First-principles data

Formula  Symmetry  System  Method  Result  experiment
ZnO  F-43m  -  PBE  isotropic shear modulus μ (Hill approximation) 40.60 GPa; Young's modulus (Voigt–Reuss–Hill average) 110.3 GPa; C11 157.2 GPa; C12 116.9 GPa; C44 64.64 GPa  ZnO (P63mc): Young's modulus = 116 GPa (ceramic, 298 K, 1.8% porosity); ZnO (wurtzite, P63mc): shear modulus = 46 GPa (single crystal, average computed from measured stiffnesses)
β-silicon nitride  -  started as P63/m  LDA  isotropic shear modulus μ (Hill approximation) 120.4 GPa; Young's modulus (Voigt–Reuss–Hill average) 310.6 GPa; C11 416.7 GPa; C12 195.6 GPa; C13 110.6 GPa  shear modulus = 121 GPa (ceramic, hot-pressed NC-132, with sintering additive, uncorroded), Young's modulus = 290 GPa (hot-pressed engineering ceramic), C11 = 433 GPa (single crystal, Brillouin scattering), C12 = 195 GPa (β, single crystal), C13 = 120 GPa (β, single crystal, single-crystal grains in sintered ceramic)